DFT results

rVV10 predicts that InGeS3 [C2/m] (-1% (001) biaxial strain) (remark: without LO-TO splitting) has an ω_max(Γ) of 401 1/cm.

PET-OMAD-S (machine-learned potential) predicts that AlZnBa2 [R3m] (remark: without LO-TO splitting) has an ω_max(Γ) of 239 1/cm.

MACE-MPA-0 (machine-learned potential) predicts that Zr2Hg3Cs2S8 [P-1] (remark: without LO-TO splitting) has an ω_max(Γ) of 359 1/cm.

PBEsol predicts that K2GeF6 [Fm-3m] (remark: without LO-TO splitting) has an ω_max(Γ) of 609 1/cm. Experimentally, K2GeF6 (P-3m1) has a highest zone-centre phonon of 630 cm⁻¹ (powder, Raman).